trigonal CdCl₆RhTl (P312), under biaxial strain of -1% in the (10-10) plane; optB88-vdW; theoretical min. direct gap 1.581 eV
TiFeO3 (R3c); HSE06 (remark: doubtful); theoretical min. direct gap 2.370 eV
tetragonal BeTe (P4₂/mnm), under 1 GPa; RS-DDH; theoretical min. direct gap 2.999 eV; vs observed: BeTe (zinc blende, F-43m) at ambient pressure: smallest direct gap = 4.1 eV (300 K, optical reflection)
monoclinic C₃In₂N₆ (C2/m), +3% axial strain along [100] at fixed cross-section; HSE06; theoretical min. direct gap 2.716 eV
orthorhombic InNa₃P₂ (Ibam), under biaxial strain of -3% in the (001) plane; HSE06; theoretical min. direct gap 1.593 eV; vs observed: unstrained InNa3P2 (P21/c): band gap = 1.37 eV (powder, UV-Vis reflectance)
orthorhombic O₂Sn (Pnma); HSE06; theoretical min. direct gap 3.016 eV; vs observed: O2Sn (P42/mnm): band gap = 3.6 eV (n-type)
CsBaP (P4/nmm); HSE06; theoretical min. direct gap 1.579 eV
hexagonal TeZn (P6₃mc); RS-DDH; theoretical min. direct gap 2.087 eV; vs observed: TeZn (F-43m): band gap = 2.26 eV (298 K)
monoclinic F₈MgNbO₂V (Cm), uniaxial [100] strain of +1.2%; BEEF-vdW; theoretical min. direct gap 2.588 eV
rock-salt AgCl, uniaxial [111] strain of +1.6%; RS-DDH; theoretical min. direct gap 4.995 eV; vs observed: unstrained AgCl (Fm-3m): smallest direct gap = 5.15 eV
orthorhombic B₄NP₃ (Imm2), under biaxial strain of +3% in the (010) plane; v2-sregTM; theoretical min. direct gap 0.829 eV
In5As4Sb (I-4m2), +0.8% uniaxial strain along [001]; HSE06; theoretical min. direct gap 0.178 eV
rhombohedral ordered In₀.₈Ga₀.₂P₀.₂As₀.₈ (R3m), under biaxial strain of +4.5% in the (0001) plane, other dimensions fixed; PBEsol (remark: doubtful: the gap is so narrow that the bands may be crossed or inverted); theoretical min. direct gap 0.082 eV
tetragonal Al₃Cu₃Se₈Si (P-4); r²SCAN+SOC; theoretical min. direct gap 1.744 eV
monoclinic HfPtSe₆Sn (Cm); DD-RSH-CAM; theoretical min. direct gap 1.675 eV
LT-GePtTi, uniaxial [001] strain of +2%; r2SCAN; theoretical min. direct gap 1.948 eV